Computed values

r2SCAN meta-GGA gives LaZn3As3 (space group Pnma) a ΔE_f of -0.7 eV per atom.

r2SCAN+U predicts that HfTiO4 (hafnium titanate) (space group P2/c) has a ΔE_f of -3.6 eV per atom. In the lab, HfTiO4 (orthorhombic alpha-PbO2 type, disordered, Pbcn) shows a formation enthalpy of -2034 kJ/mol (powder, 298 K, oxide-melt solution calorimetry with tabulated oxide enthalpies).

r2SCAN's bands fitted to HSE06's (with spin-orbit coupling) gives InZnAgTe3 (space group C2221) (temperature: 600, bands: hse06, carriers: electrons, doping: 19) a HSE06+SOC band gap of the bands used of 1.01 eV.

r2SCAN+U predicts that the (110) facet of spiroffite (Mn2Te3O8) has a γ_surf of 0.4 J/m^2.

DFT (PBEsol) predicts that Nb4CrSi3 (space group I4/mcm) has an average volume per atom of 15 Å^3/atom.

r2SCAN, from the optical spectrum gives AlAuY2 (space group Amm2) an intraband plasma frequency of 3.29 eV.

HSE06 hybrid DFT predicts that Zn2GeSiP4 (space group I-4) has a calculated minimum direct energy gap of 2.09 eV, a calculated E_gap with SO coupling of 1.93 eV, a density ρ of 3.76 g/cm^3 and a formation energy with respect to competing phases of 0 meV/atom.

r2SCAN meta-GGA predicts that Rh2O3(II)-type gallia has a high-frequency dielectric constant ε_∞ (r2SCAN) of 4.21. Measurements on Ga2O3 (β, C2/m) find an electronic permittivity of 3.6.

r2SCAN+DMFT at 600 K with no U on the anions gives tavorite-type LiCrPO4F a DMFT absorption onset (α = 5 μm⁻¹) in the insulating state of 5.1 eV, a DMFT solar absorptance of an insulating film 200 nm thick of 2 %, an optical absorption coefficient α at λ = 633 nm (DMFT) of 0.0 per μm, a reflectivity at 633 nm (DMFT) of 8 % and an E_g (paramagnetic, DMFT optics) of 2.2 eV.

r2SCAN meta-GGA predicts that Cu2CdGeTe2Se2 (space group C2) has a net spin moment of 0.0 μB per atom.

Boltzmann transport in two models of scattering (r2SCAN's bands fitted to HSE06's, with spin-orbit coupling) predicts that ilmenite-type VCuO3 (space group R-3) (temperature: 900, bands: hse06, doping: 19) has a two-signed Seebeck coefficient at 900 K of 0.0 μV/K.

r2SCAN meta-GGA predicts that Tb3MgCd2 (space group Cmmm) has a Drude plasma frequency calculated with r2SCAN of 3.06 eV, a ρ(300 K) for 8 nm × 8 nm wire from r2SCAN of 78.3 μΩ-cm, a phonon-limited resistivity at 77 K from the Ziman formula (r2SCAN) of 13.85 μΩ-cm, a Drude relaxation time at 300 K (r2SCAN) of 7.9 fs, a temperature coefficient of resistivity (TCR) due to electron-phonon scattering at 300 K, calculated with r2SCAN of 0.345 % per K and a ratio of the resistivity along the least conductive direction to that along the most conductive of 1.16.